Calculated properties

4H-SiC, P63mc configuration 1 prior to optimization by PET-OMat-S (machine-learned potential) → atomic volume 10.5 Å³ per atom [experiment: SiC (R3m): volume 10.33 Å³/atom (diffraction)]
ordered K0.5Li0.5HS (space group P-4m2, No. 115), at 12 GPa by PBEsol → atomic volume 13.4 Å³ per atom
Tm2Co3Ga9 (space group Cmcm, No. 63) by PBE → atomic volume 15.7 Å³ per atom
α-Cr by r²SCAN (remark: doubtful) → atomic volume 11.2 Å³ per atom [experiment: volume 11.99 Å³/atom (diffraction)]
YTiSi (space group P4/nmm, No. 129) by SevenNet-0 (machine-learned potential) → atomic volume 20.7 Å³ per atom
SnSi5Ge5C (space group Pm, No. 6), -2% strain applied along the [100] axis by r²SCAN → atomic volume 20.1 Å³ per atom
Ba2ZrTiO6 (space group Fm-3m), +0.5% uniaxial strain along [001] by PBEsol → atomic volume 13.6 Å³ per atom
Ge2Sb2STe4 (space group Cm, No. 8) by PET-OMAD-S (machine-learned potential) → atomic volume 28.5 Å³ per atom
ordered AlP0.25As0.5Sb0.25 (space group Pmm2, No. 25), +1.6% strain applied along the [100] axis by PET-MAD-S 1.6 (machine-learned potential) → atomic volume 24.0 Å³ per atom
ZrSiO4 (space group F-43m, No. 216), at 1.5 GPa by PBEsol (remark: doubtful) → atomic volume 22.9 Å³ per atom [experiment: ZrSiO4 (I41/amd) at ambient pressure: volume 10.95 Å³/atom (diffraction)]
CuCdInO3 (space group P3m1, No. 156), at 20 GPa by PET-MAD-S 1.6 (machine-learned potential) → atomic volume 10.8 Å³ per atom
Cd3SeTe2 (space group C222, No. 21) by PBE → atomic volume 30.3 Å³ per atom
YScN2 (space group P3m1), -1% biaxial strain in the (0001) plane by PET-MAD-S 1.6 (machine-learned potential) → atomic volume 12.8 Å³ per atom
ZrMn4Al8 (space group I4/mmm, No. 139), at 6 GPa by r²SCAN → atomic volume 13.4 Å³ per atom
PbSiGe2 (space group P-4m2, No. 115) by r²SCAN → atomic volume 26.0 Å³ per atom
TaWReP3 (space group Cm) by vdW-DF-cx → atomic volume 14.7 Å³ per atom